{"compound": "Y2ZrGeSe6", "space_group": "Fdd2", "system": "no spin", "method": "r²SCAN+rVV10", "calculated band gap [eV]": 1.25}
{"compound": "Zn2TiTe4", "space_group": "P4/mmm, no. 123", "method": "r²SCAN+rVV10", "calculated band gap [eV]": 0.00}
{"compound": "La2WO5(O2)", "space_group": "P21/c, no. 14", "method": "r²SCAN+rVV10", "calculated band gap [eV]": 2.63}
{"compound": "Sr2MgGe2O7 melilite", "method": "HSE", "calculated band gap [eV]": 5.49}
{"compound": "GeSe2S", "space_group": "Cc, no. 9", "method": "HSE06 with spin-orbit coupling", "calculated band gap [eV]": 2.25}
{"compound": "ZrS3", "space_group": "P21/m, no. 11", "method": "HSE", "calculated band gap [eV]": 1.98, "expt.": "band gap = 1.91 eV"}
{"compound": "SnSi2O5", "space_group": "Pna21, no. 33", "method": "r²SCAN+rVV10", "calculated band gap [eV]": 3.70}
{"compound": "K8SrCaW4ReO20(AsO4)", "space_group": "P1", "method": "GW (G0W0@r²SCAN)", "calculated band gap [eV]": 6.12}